First-principles data

Q: What does DFT (LDA) give for tetragonal ZrMn4Al8 (I4/mmm)?
A: The mean density of states in a window of roughly ±0.4 eV centred on E_F is 0.724 states/eV per atom.

Q: What does DFT-PBEsol give for rhombohedral PbSi7 (R3m)?
A: The volumetric mass density is 3.817 g/cm3, the average distance from each atom to its closest neighbor is 2.380 Å, the a-axis length is 3.943 Å, the lattice constant c is 39.14 Å and the average nearest-neighbor distance at the 4-coordinate Pb site is 2.585 Å.

Q: What does DFT-PBEsol give for L10 NiFe (P4/mmm)?
A: The net magnetic moment μ is 1.60 Bohr magnetons per atom.
Experiment gives Fe0.5Ni0.5 (alloy, Fm-3m) a saturation moment per atom of 1.69 μB (experimental value quoted from Swartzendruber et al.).

Q: What does DFT-PBE give for tetragonal Y2GaN3 (I4/mmm) (remark: doubtful: it includes the strain energy of another functional's geometry)?
A: The E_form is -1.01 eV/atom.

Task: estimate the DFT (LDA) result for tetragonal Ba2SrCaTi4O12 (I4/mmm) (-1% (110) biaxial strain).
Answer: perpendicular strain ε_⊥ along the (110) normal 0.718 %

Q: What does SevenNet-l3i5 (machine-learned potential) give for α-cristobalite SiO2 (P4_12_12) (+2% uniaxial deformation along [001])?
A: The volume per atom is 15.8 Å^3/atom.
In experiments on unstrained SiO2 (P41212), the volume is 14.35 Å³/atom (diffraction).

Task: estimate the SevenNet-0 (machine-learned potential) result for Cs2IBr (Fm-3m) (-0.8% biaxial strain in the (001) plane).
Answer: lowest optical phonon frequency at Γ (imaginary shown as negative) -31.72 cm⁻¹

Task: estimate the DFT (LDA) result for cubic MgO (Fm-3m) (+3% (111) biaxial strain).
Answer: calculated min. direct gap 4.335 eV
As measured, unstrained MgO (Fm-3m) has a band gap of 7.77 eV (reflectance).

Q: What does rev-vdW-DF2 give for tetragonal BiMnO3 (P4mm)?
A: The volumetric mass density is 8.521 g/cm3, the average distance from each atom to its closest neighbor is 2.031 Å, the a-axis length is 3.883 Å, the lattice constant c is 4.031 Å and the shortest Bi nearest-neighbor distance is 2.400 Å.
Experimentally, BiMnO3 (perovskite) has a density of 8.43 g/cm³ (from unit-cell volume).

Q: What does GW (G₀W₀@PBE) give for InGaAsP (Pmm2)?
A: The calculated bandgap energy is 0.81 eV.

Q: What does DFT-PBEsol give for monoclinic MnFe2PdNi2 (Cm)?
A: The shortest Pd–X distance (X in the first shell) is 2.546 Å and the distance from Pd to its farthest first-shell neighbor is 2.607 Å.

Q: What does SevenNet-l3i5 (machine-learned potential) give for tetragonal HfO2?
A: The total energy with respect to the Pca21 structure is 27.85 meV per atom.

Task: estimate the DFT-PBEsol result for Y2CdS4 thiospinel (+3% (001) biaxial strain) (remark: without LO-TO splitting).
Answer: ω_max(Γ) 320 cm⁻¹

Task: estimate the DFT-PBEsol result for orthorhombic Fe3PtNi8 (Pmmm) (+3% biaxial strain parallel to (100), zero out-of-plane strain).
Answer: mean density of states in a window of roughly ±0.4 eV centred on E_F 0.948 states/eV per atom, electron spin polarization in an energy window around E_F -56.35 %, largest atomic spin magnetic moment 2.968 Bohr magnetons and mean biaxial stress (tension positive) 12.64 GPa

Task: estimate the SevenNet-0+D3(BJ) (machine-learned potential) result for monoclinic TiSi3O8 (C2/m) (+2.25% (010) biaxial strain).
Answer: volume per atom 8.8 Å^3/atom

Task: estimate the SevenNet-l3i5 (machine-learned potential) result for ThAu (Cmcm).
Answer: volume per atom 26.4 Å^3/atom

Q: What does DFT-PBEsol give for orthorhombic Pd3Ru2PtSi3 (Amm2) (+1% (001) biaxial strain)?
A: The mean density of states in a window of roughly ±0.2 eV centred on E_F is 0.541 states/eV per atom, the ΔE vs. the undeformed cell is 1.489 meV per atom and the mean biaxial stress (tension positive) is 1.919 GPa.

Task: estimate the DFT (LDA) result for wurtzite AlN (P63mc) (remark: without LO-TO splitting).
Answer: ω_max(Γ) 736 cm⁻¹
Experimentally, AlN (F-43m) has a highest zone-centre phonon of 646 cm⁻¹ (film, infrared spectroscopic ellipsometry).

Task: estimate the DFT-PBEsol result for orthorhombic NaNbO3 (Pnma).
Answer: volumetric mass density 4.645 g/cm3, average distance from each atom to its closest neighbor 2.063 Å, a-axis length 5.522 Å, lattice constant b 7.773 Å, lattice constant c 5.460 Å and average nearest-neighbor distance at the 6-coordinate Nb site 1.979 Å
When NaNbO3 (orthorhombic, Pbcm) is measured, the density is 4.55 g/cm³.

Q: What does GFN1-xTB (tight binding) give for B6N3AsP2 (Cm)?
A: The volume per atom is 9.0 Å^3/atom.

Q: What does DFT-PBE give for orthorhombic PdNi3 (Pmmm)?
A: The mean density of states in a window of roughly ±0.2 eV centred on E_F is 1.690 states/eV per atom, the Fermi-surface average of v_F is 2.138 10⁵ m/s, the electron spin polarization in an energy window around E_F is -80.78 %, the largest atomic spin magnetic moment is 0.731 Bohr magnetons, the direction-averaged Drude plasma frequency is 6.074 eV and the ρ × λ (directional average) is 5.502 10⁻¹⁶ Ω m².

Q: What does DFT (r2SCAN) give for pyrite-type FeTe2 (remark: doubtful: the average over energy may be far from the value at the Fermi level itself, and can even change the other way)?
A: The mean density of states in a window of roughly ±0.4 eV centred on E_F is 0.171 states/eV per atom.

Q: What does PBEsol+D3 give for K2SeBr6 (Fm-3m)?
A: The calculated min. direct gap is 1.832 eV.

Q: What does PET-OMat-S (machine-learned potential) give for orthorhombic HgInGaSe4 (Aem2)?
A: The arithmetic mean of the Voigt and Reuss shear moduli is 14.57 GPa and the isotropic Young's modulus in the Voigt–Reuss–Hill (VRH) scheme is 37.05 GPa.

Q: What does DFT-PBEsol give for rhombohedral InAlPAs (R3m)?
A: The E_form is -0.33 eV/atom.

Task: estimate the PW91 result for rhombohedral ScGaAl2O6 (R3) (remark: doubtful).
Answer: hole conductivity effective mass (directional harmonic mean) 1.073 m_0

Task: estimate the revPBE result for rhombohedral KNbSe3 (R3m) (remark: doubtful: the gap is so narrow that the bands may be inverted).
Answer: electron effective mass 0.47 m_0

Q: What does DFT-PBE give for W2CrOsO12 (Imm2) (remark: doubtful: it includes the strain energy of another functional's geometry)?
A: The E_form is -1.64 eV/atom.

Task: estimate the PET-OMat-S (machine-learned potential) result for rhombohedral MgBi2TiS6 (R3).
Answer: volume per atom 23.2 Å^3/atom

Q: What does revPBE give for tetragonal Lu2LaAlO6 (I4/m)?
A: The electron effective mass is 0.35 m_0.

Task: estimate the vdW-DF2 result for orthorhombic SrCaSi (Pnma) (+2% (001) biaxial strain).
Answer: calculated min. direct gap 0.557 eV

Q: What does DFT-PBE give for rhombohedral V2MnCoAs2 (R3m)?
A: The lowest optical phonon frequency at Γ (imaginary shown as negative) is 142.4 cm⁻¹.